Se3 Si1 Zn1 (#8), at 0.5 GPa | HSE06@PBE | calculated band gap 1.16 eV
Al1 Ga1 In1 P3 (#156), applied [1-100]–[0001] shear of +2.4% | GW (G₀W₀@LDA) | calculated band gap 1.60 eV
Ga2SiO5 (Pnnm), +1% biaxial strain in the (010) plane, other dimensions held | HSE06@PBE | calculated band gap 4.81 eV
Ti4MoN5 (R-3m) | GGA-PBEsol | calculated band gap 0.00 eV
Al1 As3 Ga2 (#156) | HSE06@PBE | calculated band gap 1.42 eV
Al3 Cu1 Ni1 (#156), applied [1-100]–[0001] shear of +1.2% | GGA-PBE | calculated band gap 0.00 eV
HfZr3O8 (Amm2), at 10 GPa | HSE06@PBE | calculated band gap 6.13 eV
cubic rubidium triiodoplumbate (#221) | GGA-PBE | calculated band gap 1.47 eV
ordered In<sub>0.5</sub>Ga<sub>0.5</sub>N (#156) | HSE06@PBE | calculated band gap 1.14 eV [measured: In0.5Ga0.5N (alloy, wurtzite, P63mc): band gap = 1.75 eV (film, 295 K, optical absorption)]
Al1 B1 N2 (#156), -3% (0001) biaxial strain, out-of-plane dimension fixed | GLLB-SC | calculated band gap 5.89 eV
ordered RbBa<sub>1.5</sub>Sr<sub>1.5</sub> (#160), using the Cs<sub>2</sub>Ba<sub>3</sub>Sr<sub>3</sub> cell parameters | AM05 | calculated band gap 0.00 eV
Ge2 N4 Si1 (#9) | HSE06@PBE | calculated band gap 3.68 eV